Simulation summary

Crystal & Space group & Case & Functional & Calculated smallest direct gap [eV] & lab value \\
\hline
CdZnSSe & Pmm2 & biaxially strained by +0.8% in the (001) plane & DFT (PBE) & 0.888 & Cd0.5Zn0.5S0.5Se0.5 (wurtzite, P63mc): band gap 2.43 eV (film, 300 K, optical transmission) \\